r²SCAN+D3(BJ)-ATM gives the (100) tetragonal AgCu4Al2 surface [I4/mmm] (4.5 Å thick film) a computed Eg of 0.0 eV.
HSE predicts that monoclinic ordered In0.5Ga1.5NAs [Cm] has a computed Eg of 0.0 eV.
HSE predicts that a (10-11) slab of Ta5Nb2Ni6 (slab thickness of about 8 Å, indexed in the ordered cell, Nb atoms nearest the surface replaced with V) has a computed Eg of 0.0 eV.
HISS predicts that the (001) surface of Rb [I4/mmm] (10.7 Å film) has a computed Eg of 0.0 eV. Experiment gives bulk Rb (Im-3m) a band gap of 0 eV (a metal, no gap).
PBEsol0 gives monoclinic ordered Cd0.2Zn0.8S0.8Te0.2 [C2] a computed Eg of 1.9 eV.
HSE gives SrLiAgO2 [P-4m2] a computed Eg of 3.1 eV.
HSE06+D3(BJ) gives a nanosheet of hexagonal vanadium diselenide [P6_3/mmc] (layer count 1) a computed Eg of 0.0 eV.
r²SCAN gives monoclinic PdRh4Pt3Ag4 [Cm] a computed Eg of 0.0 eV.
PBEsol+D3(BJ) gives the (100) surface of GaAl4N5 [I-4] (7.0 Å film) a computed Eg of 0.4 eV.
r²SCAN+SOC predicts that the (11-20) surface of AlBiS2 [R-3m] (7.0 Å film) has a computed Eg of 0.2 eV.
HSE gives CsIrS2 [P63/mmc] a computed Eg of 2.2 eV.
GGA-PBEsol predicts that the (110) cubic Fr3IrF6 surface [Fm-3m] (13.6 Å thick film) (remark: doubtful: the cells may differ in a second way, such as a distortion that only some of them made, so their differences needn't come from the stated change) has a computed Eg of 1.5 eV.
HSE gives a (100) slab of Sc4GeS3 (around 8 angstroms thick, outermost scandium swapped out for indium) a computed Eg of 0.0 eV.
HSE predicts that the (110) tetragonal TiCo2Al3 surface [P4/mmm] (4.0 Å thick film) has a computed Eg of 0.0 eV.
HSE predicts that tetragonal CaAg2GeSi [I4mm] has a computed Eg of 0.0 eV.
GGA-PBEsol gives the (010) surface of CsLiCdO2 [P-1] (16.9 Å film) a computed Eg of 1.4 eV.